Computed values

## PtS (space group R-3m)
vdW-DF-cx results
cell volume per atom: 17.4 Å³ per atom
experimental value: PtS (P42/mmc): volume = 18.36 Å³/atom (diffraction)

## Mn2FeGe3 (space group Cmmm, orthorhombic)
r2SCAN results
surface energy γ of the lowest-energy face in its most stable termination: 0.97 J/m2
Φ (lowest-energy face, lowest-energy termination): 5.00 eV

## Ti2Au (space group I4/mmm)
r2SCAN results
bulk elastic modulus: 147 GPa

## Sm2Mn2Fe15 (space group R-3m)
r2SCAN results
D_calc: 7.68 g/cm3
energy relative to competing phases: 63 meV per atom
N(EF): 0.80 per eV per atom